Calculated properties

Within optB88-vdW, Pb (I4/mmm) is found to have a volume per atom of 32.4 Å³ per atom. In experiments on Pb (Fm-3m), the volume is 30.32 Å³/atom (diffraction). BaSrHg2Sb2 (P-3m1) (at 6 GPa) was studied in SOGGA, where its volume per atom equals 26.3 Å³ per atom. TiCoCu (P4/nmm) was studied in PBEsol, where its volume per atom equals 12.4 Å³ per atom. hcp magnesium metal (+3% biaxial strain in the (0001) plane) was studied in PET-OMat-S (machine-learned potential), where its volume per atom equals 23.6 Å³ per atom. As measured, unstrained Mg (P63/mmc) has a volume of 23.79 Å³/atom (diffraction). TaNb (Pmm2) was studied in r²SCAN, where its volume per atom equals 18.0 Å³ per atom. YInCO (R3̄m) was studied in PBEsol, where its volume per atom equals 15.4 Å³ per atom. Fe₂Ni₉Ge (P4/mmm) was studied in r²SCAN+rVV10, where its volume per atom equals 10.8 Å³ per atom. Within PBEsol, BiGaCl₆ (R3̄) is found to have a volume per atom of 24.5 Å³ per atom.